Calculated properties

1. In3Ga2Al2As7 in R3m: PBEsol a 4.137 Å, cell parameter along the c axis 71.04 Å, density 5.027 g/cm^3, average nearest-neighbor distance 2.498 Å, distance from gallium to the closest atom in its first coordination shell 2.447 Å, distance from gallium to the furthest atom in its first coordination sphere 2.509 Å
2. zinc-blende InSb in F-43m: PBE a 6.641 Å, density 5.365 g/cm^3, average nearest-neighbor distance 2.876 Å; vs experiment: a = 6.48 Å (cubic), density 5780 kg/m³ (zincblende, 298 K)
3. W6C5 in C2/m, +1% uniaxial strain along [100]: LDA a 5.300 Å, b 9.066 Å, cell parameter along the c axis 5.215 Å, density 16.35 g/cm^3, average nearest-neighbor distance 2.135 Å, distance from tungsten to the closest atom in its first coordination shell 2.113 Å
4. PbFCl-type BaClF, at 3 GPa: r²SCAN a 4.318 Å, density 4.810 g/cm^3, average nearest-neighbor distance 2.787 Å, distance from chlorine to the closest atom in its first coordination shell 3.136 Å, distance from chlorine to the furthest atom in its first coordination sphere 3.299 Å, ΔV/V$_0$ -5.381 %; vs experiment: BaClF (P4/nmm) at ambient pressure: a = 4.416, c = 7.248 Å (diffraction); BaClF (tetragonal, P4/nmm) at ambient pressure: density 4.51 g/cm³ (291 K)